First-principles data

Measurements on SiO2 (P3121) find a = 4.913, c = 5.405 Å (alpha-quartz, powder XRD) and a density of 2.65 g/cm³ (β-quartz (low-temperature, trigonal), 298 K). DFT-PBEsol gives α-quartz silicon dioxide (P3<sub>1</sub>21) a unit-cell edge length a of 4.958 Å, a c-axis length of 5.452 Å, a density ρ of 2.579 g/cm³ and an average nearest-neighbour interatomic distance of 1.621 Å.
DFT-PBEsol predicts that Ge3Si5C4 (Pm) (at 10 GPa) has an average DOS within approximately ±0.4 eV of the Fermi level of 0.178 states/eV per atom.
PET-MAD-S 1.6 (machine-learned potential) predicts that H4 Hf2 S1 Se1 (P4/mmm) (remark: without LO-TO splitting) has an ω<sub>max</sub>(Γ) of 1440 cm-1.
Tersoff (force field) gives ordered Si<sub>0.5</sub>Ge<sub>0.5</sub> (Pm) an incompressibility of 86 GPa.
In the lab, Y2Si2O7 (P21/m) shows a = 5.036, b = 8.065, c = 7.327 Å (single crystal, single-crystal X-ray diffraction, on the paper's own axes). In the lab, Y2Si2O7 (phase not stated) shows a density of 4.06 g/cm³. DFT-PBE predicts that y-YDS has a unit-cell edge length a of 5.096 Å, a b of 8.122 Å, a c-axis length of 7.406 Å, a density ρ of 3.960 g/cm³, an average nearest-neighbour interatomic distance of 1.738 Å and a cell angle beta (conventional cell) of 108.8 degrees.
DFT-PBE predicts that PtAg3 (Pm-3m) has an average DOS within approximately ±0.2 eV of the Fermi level of 0.321 states/eV per atom, a mean magnitude of the group velocity on the Fermi surface of 8.839 10⁵ m/s, a shear modulus (VRH average) of 34.53 GPa, a polycrystalline Young's modulus (Hill) of 94.68 GPa, an elastic tensor component C<sub>11</sub> of 148.3 GPa and an elastic tensor component C<sub>12</sub> of 109.5 GPa.
In experiments on Li3PO4 (Pmn21), a = 6.115, b = 5.234, c = 4.845 Å (on the paper's own axes). In experiments on unstrained Li3PO4 (lithiophosphate, Pmn21), the density is 2.48 g/cm³ (X-ray). DFT-PBE gives beta-trilithium phosphate (-0.75% biaxial strain in the (100) plane) a unit-cell edge length a of 6.184 Å, a b of 5.235 Å, a c-axis length of 4.861 Å, a density ρ of 2.444 g/cm³, an average nearest-neighbour interatomic distance of 1.701 Å and a smallest first-neighbour distance of phosphorus of 1.557 Å.
DFT-PBEsol gives As1 Ga1 In2 P2 (Imm2) a calculated minimum direct energy gap of 0.495 eV.
DFT-PBEsol predicts that scandium orthoniobate (P-4m2) (at 3 GPa) has a unit-cell edge length a of 3.467 Å, a c-axis length of 5.112 Å, a density ρ of 5.454 g/cm³, an average nearest-neighbour interatomic distance of 2.001 Å, a smallest first-neighbour distance of niobium of 1.966 Å and a longest Nb–neighbour distance in the first coordination sphere of 1.966 Å.
rev-vdW-DF2 predicts that C2 Ge1 Si2 (R3m) (at 1.5 GPa) has a unit-cell edge length a of 2.899 Å, a c-axis length of 52.34 Å, a density ρ of 3.996 g/cm³, an average nearest-neighbour interatomic distance of 1.907 Å, a smallest first-neighbour distance of silicon of 1.812 Å and a longest Si–neighbour distance in the first coordination sphere of 1.961 Å.
DFT-PBE gives SrPSe3 (P21/c) (+0.75% biaxial strain in the (001) plane) a calculated minimum direct energy gap of 2.109 eV.
When unstrained CdS (P63mc) is measured, the volume is 25.12 Å³/atom (diffraction). DFT-PBEsol predicts that wurtzite CdS (P63mc) (+1.2% uniaxial strain along [0001]) has an atomic volume of 25 Å³/atom.
r²SCAN+rVV10 gives Ni1 Pt1 Si2 (Pmc2<sub>1</sub>) (+1% uniaxial strain along [010]) a DOS(E<sub>F</sub>) of 0.243 states/eV per atom.
PET-MAD-S 1.6 (machine-learned potential) predicts that In2GaSb3 (I-4m2) has a formation energy of -0.2 eV/atom.
DFT-PBE gives Bi4 Ca2 Fe1 Mo1 (P-4m2) (at 6 GPa) a unit-cell edge length a of 4.324 Å, a c-axis length of 10.26 Å, a density ρ of 9.239 g/cm³, an average nearest-neighbour interatomic distance of 2.948 Å, a smallest first-neighbour distance of molybdenum of 2.778 Å and a longest Mo–neighbour distance in the first coordination sphere of 3.058 Å.
In the lab, AlAs (F-43m) shows a shear modulus of 44 GPa and a Young's modulus of 116 GPa. DFT-PBE gives wurtzite aluminium arsenide a hole effective mass m<sub>h</sub>* harmonically averaged over directions of 0.274 mₑ, a shear modulus (VRH average) of 38.42 GPa, a polycrystalline Young's modulus (Hill) of 96.85 GPa, an elastic tensor component C<sub>11</sub> of 123.8 GPa and an elastic tensor component C<sub>12</sub> of 45.29 GPa.